First-principles data

In experiments on YNbO4 (C2/c), the volume is 12.36 Å³/atom (diffraction). We ran DFT-r2SCAN on tetragonal YNbO4 (I41/a) and found that its volume per atom is 12.4 Å3/atom.
When KMnP (P4/nmm) is measured, the volume is 23.36 Å³/atom (diffraction). When KMnP (P4/nmm, #129) is calculated with r²SCAN+rVV10, the volume per atom is 22.3 Å3/atom.
When SrAl4Te7 (Pmn21, #31) is calculated with r²SCAN+rVV10, the volume per atom is 34.0 Å3/atom.
When KSrPd2Ge2 (P21) is calculated with DFT-r2SCAN, the volume per atom is 25.0 Å3/atom.
When Li7Si2B3O12 (P-4, #81) is calculated with DFT-r2SCAN, the volume per atom is 8.3 Å3/atom.
When CaAuCd (P-62m) is calculated with DFT-r2SCAN, the volume per atom is 23.6 Å3/atom.
When NaAuAs (P63/mmc, #194) is calculated with DFT-r2SCAN, the volume per atom is 22.9 Å3/atom.
When CsMgAlF6 (Imma) is calculated with DFT-r2SCAN, the volume per atom is 14.1 Å3/atom.